CaGa3Al (space group I4mm), (100) surface, 10.8 Å film by LDA+SOC -> computed E_gap 0.0 eV
Mg₃RhCu₂In₃ (space group P6̄2m, hexagonal) by r2SCAN -> computed E_gap 0.0 eV
(101̄1) ZrTi₆Sb₆ surface (space group P6/mmm, hexagonal), 4.3 Å thick layer by vdW-DF2 -> computed E_gap 0.0 eV
(112̄0) NiAuIn₂ surface (space group P3̄m1, trigonal), 6.2 Å thick layer by HSE06 -> computed E_gap 0.0 eV
(110) WCo₅Al₄ surface (space group P4/mmm, tetragonal), 7.8 Å thick layer by HSE06 -> computed E_gap 0.0 eV
CuPAsN (space group C2, monoclinic) by HSE06 -> computed E_gap 0.0 eV
Ca₄LaSe₅, (001) film, t_film ≈ 15 Å, surface ∥ parent {100}_cubic, outermost Ca → Sr by r2SCAN -> computed E_gap 0.0 eV
ordered Mg₀.₂Zn₀.₈O (space group Immm, orthorhombic) by HISS -> computed E_gap 4.2 eV; vs experiment: Mg0.2Zn0.8O (wurtzite, P63mc): band gap 3.58 eV (film, 300 K, UV-Vis transmittance and reflectance)
Sc3PtZn3Si2 (space group P-62m), (10-10) surface, 16.9 Å film by HSE12s -> computed E_gap 0.0 eV
GeTe2, (001) film, about 12 Å thick, with Se for the outermost Te by optB86b-vdW -> computed E_gap 0.4 eV
AuCuSn2 (space group R-3), (11-20) surface, 7.3 Å film by HSE06 -> computed E_gap 0.0 eV
Mo2RuTe4 (space group P-1), (010) surface, 13.9 Å film by HSE06 -> computed E_gap 0.7 eV
Be3HgZn2Te6 (space group Cm) by HSEsol -> computed E_gap 1.5 eV
Rh₃Ni (space group Fmmm, orthorhombic) by HSE06 -> computed E_gap 0.0 eV
MgMo4Ir5 (space group P4/mmm), (110) surface, 3.9 Å film by HSE06 -> computed E_gap 0.0 eV
(100) Ti₃SnC surface (space group P4/mbm, tetragonal), 5.9 Å thick layer by HSE06 -> computed E_gap 0.0 eV
(110) ZrPd₂Ag surface (space group P4/mmm, tetragonal), 4.8 Å thick layer by HSE06 -> computed E_gap 0.0 eV
CuPtSb (space group Cmce, orthorhombic) by HSE12s -> computed E_gap 0.0 eV
Ag6NbSbSe6Te2 (space group R3m) by HSE06 -> computed E_gap 1.5 eV
(100) Ta₄Rh₅ surface (space group I4/mmm, tetragonal), 12.6 Å thick layer by r²SCAN+SOC -> computed E_gap 0.0 eV
(010) BaCuBiTe₃ surface (space group P2₁/m, monoclinic), 8.8 Å thick layer by HLE16 -> computed E_gap 1.6 eV
CsRu2As2 (space group I4/mmm) by BEEF-vdW -> computed E_gap 0.0 eV
RbLi2BiCl6 (space group R-3), (11-20) surface, 13.1 Å film by LDA (remark: doubtful: the cells may differ in a second way, such as a distortion that only some of them made, so their differences needn't come from the stated change) -> computed E_gap 3.1 eV
Mn2Fe2Co (space group R-3m) by r2SCAN -> computed E_gap 0.0 eV
BaPdSn₃, (100) film, around 10 angstroms thick, outermost palladium swapped out for nickel by SG4 -> computed E_gap 0.0 eV
La₃YSc₂O₆ (space group C2/m, monoclinic) by mBEEF -> computed E_gap 0.0 eV
Ge2Si7C3 (space group Cm) by HSE06 -> computed E_gap 0.0 eV
(010) RbCo₃O₆ surface (space group C2/m, monoclinic), 8.4 Å thick layer by PBEsol -> computed E_gap 0.2 eV
(100) MgLaPd₂Al surface (space group P4/nmm, tetragonal), 10.7 Å thick layer by HSE06 -> computed E_gap 0.0 eV
Li₂TaO₃ (space group C2/m, monoclinic) by r2SCAN -> computed E_gap 0.7 eV
MgHgO2 (space group C2/c) by LDA -> computed E_gap 2.0 eV
Li3Ba2TaN4 (space group C2/c), (001) surface, 14.4 Å film by HSE06 -> computed E_gap 2.3 eV